formula	symmetry	measured	theory	bulk modulus K [GPa]
Fe3H	No. 139	-	DFT (r2SCAN)	173
Li2Au5Al	No. 55	-	DFT (r2SCAN)	108
LiCo4Mn5Si10N20	No. 82	-	DFT (r2SCAN)	197
MgAs2O6	No. 162	-	r2SCAN+rVV10	157
Y2O3	R-3c	Y2O3 (Ia-3): bulk modulus 145 GPa	DFT (r2SCAN)	148
Cu2MgSiTe4	No. 121	-	DFT (r2SCAN)	52
AgCoF5	No. 15	-	r2SCAN+U+rVV10	41
K5Ti3F14	No. 128	-	r2SCAN+U	32
LiSnPS	No. 29	-	DFT (r2SCAN)	38
Ta4C3	P4122	-	DFT (r2SCAN)	272
Ti4MnAl3	P4/mmm	-	DFT (r2SCAN)	109
Co7BeSi3	No. 160	-	DFT (PBEsol)	243
LiMg7Fe6Te14	No. 147	-	DFT (r2SCAN)	53
Co3MnN4	No. 215	-	DFT (r2SCAN)	215
Zr3Co3Ge2As	No. 189	-	DFT (r2SCAN)	153
NiSi	No. 59	bulk modulus 162 GPa (powder, 300 K, diamond anvil cell XRD to 44 GPa)	DFT (r2SCAN)	186
Mg2(BO3)(OH)	P21	-	r2SCAN+rVV10	27
VCr3Mn	No. 65	-	DFT (r2SCAN)	104
Ti2ON2	No. 15	-	DFT (r2SCAN)	244
NaHgSb	No. 216	-	r2SCAN+rVV10	42
Pb2ZrMoO6	No. 5	-	r2SCAN+U	126
Mn2ZnAl	No. 225	-	DFT (r2SCAN)	80
Ge5Si3O16	Cmmm	-	DFT (r2SCAN)	273
Ti7CrGa8	No. 139	-	DFT (r2SCAN)	107